Computed values

Within LDA, tetragonal Pb2GaNbO6 [I4/m] is found to have a volume of 12 Å³ per atom.
trigonal Ti3SeO5 [P31m] was studied in rVV10, where its volume equals 15 Å³ per atom.
orthorhombic SO2 [Aea2] (at 2 GPa) was studied in HSE06+D3, where its volume equals 16 Å³ per atom. In experiments on SO2 (Aea2) at ambient pressure, the volume is 18.45 Å³/atom (143 K, diffraction).
chalcopyrite CdSnAs2 [I-42d] was studied in LDA, where its volume equals 27 Å³ per atom.
rhombohedral FeB2 [R-3m] was studied in MACE-MPA-0 (machine-learned potential), where its volume equals 7 Å³ per atom. When FeB2 (P6/mmm) is measured, the volume is 8.12 Å³/atom (diffraction).
tetragonal V3O4 [I4/mmm] was studied in GGA-PBEsol (remark: doubtful), where its volume equals 9 Å³ per atom.
Within r²SCAN, In8Bi7P [F-43m] is found to have a volume of 37 Å³ per atom.
Within SG4, orthorhombic Ga6AlAsSb6 [Imm2] (uniaxially strained by +0.5% along [100]) is found to have a volume of 28 Å³ per atom.
Within HISS, Ti5C2N3 [P-6m2] is found to have a volume of 10 Å³ per atom.
tetragonal CrRh4 [I4/mmm] was studied in GGA-PBEsol, where its volume equals 13 Å³ per atom.
tetragonal Ba2P [I4/mmm] was studied in r²SCAN, where its volume equals 36 Å³ per atom.
Within GGA-PBEsol, MgCd3Te4 [P-43m] is found to have a volume of 34 Å³ per atom.
Within TM, tetragonal Zn3Al [I4/mmm] is found to have a volume of 15 Å³ per atom.
Within mBEEF, GePtO4 [Cmmm] is found to have a volume of 10 Å³ per atom.
B3N2P [I-4m2] (at 5 GPa) was studied in GGA-PBEsol, where its volume equals 7 Å³ per atom.
Within GGA-PBEsol, tetragonal ordered Ge0.25Si0.75 [P-4m2] (-0.75% isotropic strain within the (001) plane) is found to have a volume of 20 Å³ per atom.
monoclinic Cu2HgGeTe2SSe [Cm] (uniaxially strained by +1.2% along [001]) was studied in HSE, where its volume equals 25 Å³ per atom.
CsSnH2Br [Cm] was studied in SOGGA, where its volume equals 28 Å³ per atom.
Within BEEF-vdW, tetragonal LaMgGa2Al [I-4m2] is found to have a volume of 22 Å³ per atom.
Within HSE06+D3(BJ), ZrSSe [P63mc] is found to have a volume of 23 Å³ per atom.
Within PET-MAD-S 1.6 (machine-learned potential), tetragonal HgPdAu6 [I4/mmm] is found to have a volume of 18 Å³ per atom.
orthorhombic Hf2N [Pnnm] was studied in r2SCAN+SOC, where its volume equals 15 Å³ per atom.
Within vdW-DF3-opt2, CrB-type YSi [Cmcm] (+3% isotropic strain within the (100) plane) is found to have a volume of 22 Å³ per atom.
CuBS2 [I-42d] (-1% uniaxial strain along [110]) was studied in LDA, where its volume equals 13 Å³ per atom.
Within MACE-MPA-0 (machine-learned potential), Ni3Si [P63/mmc] is found to have a volume of 11 Å³ per atom.
Within BEEF-vdW, trigonal MgZn2Se3 [P3m1] is found to have a volume of 25 Å³ per atom.
MoAlO4 [Cmmm] was studied in LDA, where its volume equals 10 Å³ per atom.
monoclinic Sr2AlTaO6 [C2/m] was studied in HSE, where its volume equals 12 Å³ per atom.
monoclinic Cs2NiPdCoS4 [C2/m] was studied in r2SCAN+rVV10, where its volume equals 24 Å³ per atom.
trigonal HfPtSe3Te [P3m1] was studied in rVV10, where its volume equals 26 Å³ per atom.
Within r²SCAN, tetragonal CsLi2F3 [I4/mmm] is found to have a volume of 13 Å³ per atom.
hexagonal NbPdS2 [P-6m2] was studied in LDA+SOC, where its volume equals 17 Å³ per atom.